Task: estimate the DFT-r2SCAN result for orthorhombic La3Sn5 (Cmcm).
Answer: σ_abs/V for a small spherical nanoparticle in water at λ = 400–700 nm 13 μm²/μm³ and σ_abs/V for a small spherical nanoparticle in water at λ = 700–1350 nm 4.9 μm²/μm³

Task: estimate the DFT-r2SCAN result for Ba8Pt3Si43 (R32).
Answer: E_form -0.31 eV per atom

Task: estimate the DFT-r2SCAN result for cubic Pd2Pt6B (Fm-3m).
Answer: 4d-projected local density of states at the Fermi level per eV per palladium atom 1.37, 5d-projected local density of states at the Fermi level per eV per platinum atom 1.27 and 2p-projected local density of states at the Fermi level per eV per boron atom 0.061

Task: estimate the DFT-r2SCAN result for MnNb4S8 (P63/mmc).
Answer: net magnetic moment μ 0.29 μB/atom
When MnNb4S8 (P63/mmc) is measured, the net moment is 0.323 μB/atom (at 2 K, by magnetometry, on a single crystal).

Q: What does DFT-r2SCAN give for Li3BiO4 (P42/mnm)?
A: The splitting of the top two valence bands is 0.00 eV.

Q: What does DFT-r2SCAN give for orthorhombic moly disilicide (MoSi2) (Pnma)?
A: The EFG tensor eigenvalue Vzz for Mo is -7.27 ×10²¹ V/m², the Mo quadrupolar asymmetry parameter ηQ is 0.32, the Mo quadrupolar coupling constant CQ (absolute value) is 3.87 MHz and the highest ν_NQR(Mo) is 1.14 MHz.

Task: estimate the DFT-r2SCAN result for tetragonal CaMgSn2 (P4/mmm).
Answer: shear modulus 22.4 GPa, tensile modulus 57.8 GPa, Poisson's ratio ν 0.29, ρ_calc 4.95 g/cm^3, inverse volume compressibility 46.1 GPa and Ranganathan–Ostoja-Starzewski anisotropy index 0.26

Q: What does DFT-r2SCAN give for monoclinic UPt2Si2 (C2/m)?
A: The average Bader volume of U is 20.2 Å³, the average Bader volume of Pt is 20.5 Å³ and the average Bader volume of Si is 13.0 Å³.